First-principles data

r2SCAN+rVV10 run on rubidium fluorosulfite (P21/m, no. 11), (001) face, 13.6 Å slab finished: electron affinity (EA) = 2.09 eV
PBE0@PBE run on HZO (Pmmn, no. 59), (010) face, 7.1 Å slab finished: theoretical minimum vertical band gap = 6.207 eV
r2SCAN+D3(BJ) run on HfSnS3Se (P3m1), neutral S-on-Sn antisite, 24-atom cell finished: mean outward NN displacement Δr around the defect = -0.013 Å, maximum atomic displacement in the host lattice = 0.397 Å
HSE06@PBE run on B1 magnesium sulfide, (001) face, 10.4 Å slab finished: ionization energy = 6.24 eV
r²SCAN run on LaCu2Pt3 (Cmmm, no. 65) finished: D(E) averaged from about 0.4 eV below to about 0.4 eV above EF = 0.399 states/eV per atom, mixing energy relative to LaCu5 and LaPt5 in the P6/mmm structure = -148.6 meV atom⁻¹
GGA-PBEsol run on CoNi2Si6 (P-3m1) finished: D(E) averaged from about 0.4 eV below to about 0.4 eV above EF = 0.209 states/eV per atom
GGA-PBE run on GaAl4PAs4 (R3m), neutral Ga-on-P antisite, 40-atom cell finished: mean outward NN displacement Δr around the defect = 0.103 Å, maximum atomic displacement in the host lattice = 0.127 Å
GGA-PBEsol run on Ta3Nb2C5 (C2/m, no. 12), W_{Ta} (site 1 of 2), with 16.7% tungsten finished: lattice parameter a = 10.40 Å, cell length b = 3.137 Å, lattice constant c = 7.681 Å, average distance from the impurity site to the 6 nearest atoms = 2.202 Å, change in cell volume per atom = -0.713 %
GGA-PBEsol run on TiBrCl (P4/nmm, no. 129), (100) face, 6.9 Å slab finished: ionization energy = 4.01 eV
PET-OMat-S (machine-learned potential) run on SiGe3 (P-4m2, no. 115), V_{Si}⁰, 32-atom simulation cell, Si-rich chemical potentials finished: formation energy = 2.42 eV
GGA-PBE run on Ta2Nb2CN3 (P3m1, no. 156) finished: volume = 11.1 Å^3/atom
PET-OMAD-S (machine-learned potential) run on Au2Ge2Te5 (P-3m1) (remark: doubtful: the cell is unstable against strain in DFT) finished: shear modulus (VRH average) = 23.14 GPa, Young's modulus (Voigt–Reuss–Hill average) = 62.45 GPa, elastic stiffness c11 = 102.3 GPa, elastic stiffness c12 = 50.31 GPa, elastic stiffness c13 = 57.67 GPa, elastic stiffness c33 = 86.47 GPa
r²SCAN run on VNbO5 (C2/m) finished: volume = 12.9 Å^3/atom
SCAN run on titanium monosilicide, (010) film, ~12 Å thick finished: D(E) averaged from about 0.2 eV below to about 0.2 eV above EF = 0.617 states/eV per atom
PET-OMAD-S (machine-learned potential) run on CdMg2ZnS3Se (Cm, no. 8) finished: shear modulus (VRH average) = 18.90 GPa, Young's modulus (Voigt–Reuss–Hill average) = 51.17 GPa, maximum phonon frequency at Γ (simulation cell) = 338.4 1/cm, mixing energy relative to CdZn3S3Se and CdMg3S3Se in the R3m structure = 4.866 meV atom⁻¹, Poisson's ratio νH in the Hill approximation = 0.354, longitudinal wave speed cL in a polycrystal = 4.804 km/s
r²SCAN run on MgCdTe2 (P3m1, no. 156), (11-20) face, 6.9 Å slab finished: ionization energy = 5.88 eV
PBE+D3(BJ) run on Cd2ZnCl6 (C2/m, no. 12) finished: theoretical minimum vertical band gap = 3.776 eV
HSE06@PBE run on orthorhombic MgSiN2 (Pna21), (100) surface, 8.0 Å film finished: theoretical minimum vertical band gap = 3.451 eV; vs expt.: MgSiN2 (Pna21): smallest direct gap 6.35 eV (film, optical transmittance)
GGA-PBE run on SiWN2 (P3m1), (11-20) surface, 8.7 Å film finished: D(E) averaged from about 0.2 eV below to about 0.2 eV above EF = 0.106 states/eV per atom
SevenNet-l3i5 (machine-learned potential) run on GST124 (R3m, no. 160), sheet, 1L nanosheet (remark: doubtful: it includes the strain energy of another functional's geometry) finished: E_form = -0.11 eV atom⁻¹
LDA run on wurtzite SiGe (P63mc) finished: theoretical largest eigenvalue gap in the neighborhood of the Fermi level = 0.318 eV, theoretical electronic gap between occupied and empty levels = 0.318 eV; vs expt.: Si0.5Ge0.5 (alloy, amorphous): optical gap 1.45 eV (film, hydrogenated a-Si,Ge:H, about 50 at.% Ge, glow discharge, Tauc plot)
r²SCAN run on B1 yttrium phosphide, Zr_{Y}, with 12.5% zirconium finished: D(E) averaged from about 0.4 eV below to about 0.4 eV above EF = 0.140 states/eV per atom
r2SCAN+rVV10 run on Ag2Ni3Sn2 (Cm, no. 8), (010) face, 8.0 Å slab (remark: doubtful: it includes the strain energy of another functional's geometry) finished: E_surf = 1.36 J/m^2
r²SCAN run on Al (Fm-3m), (111) surface, 14.0 Å film finished: E_surf = 0.92 J/m^2; vs expt.: Al (fcc, Fm-3m): mean surface energy 1.14 J/m²
r²SCAN run on Hf2S2SeTe (P3m1, no. 156), Bi_{Te}, on 1 of 4 sublattice sites (remark: doubtful) finished: D(E) averaged from about 0.4 eV below to about 0.4 eV above EF = 0.215 states/eV per atom
GGA-PBEsol run on NbMoB4 (Immm, no. 71) finished: average distance from Mo to its 12 nearest neighbors = 2.408 Å
LDA run on ZrTiSi2 (P21/m, no. 11), (100) face, 10.3 Å slab finished: WF = 3.92 eV
r²SCAN run on NiMn (R-3m, no. 166), (10-10) face, 3.5 Å slab (remark: doubtful) finished: D(E) averaged from about 0.2 eV below to about 0.2 eV above EF = 1.870 states/eV per atom
r²SCAN run on NaLi2N3C3O3 (Cm) finished: electron band mass = 0.66 m_0
WC run on Mg3ZnO4 (R-3m), neutral H interstitial, 32-atom cell (remark: doubtful) finished: total magnetization of the cell = 0.125 Bohr magnetons, largest local spin magnetic moment μ_spin = 0.021 Bohr magnetons
GGA-PBE run on 4H-SiC (P63mc), neutral C vacancy (site 2 of 2), 72-atom cell finished: mean outward NN displacement Δr around the defect = -0.019 Å, maximum atomic displacement in the host lattice = 0.036 Å
r2SCAN+SOC run on Ni2In3 (P-3m1, no. 164), (0001) face, 21.5 Å slab (remark: doubtful: it includes the strain energy of another functional's geometry) finished: E_surf = 1.20 J/m^2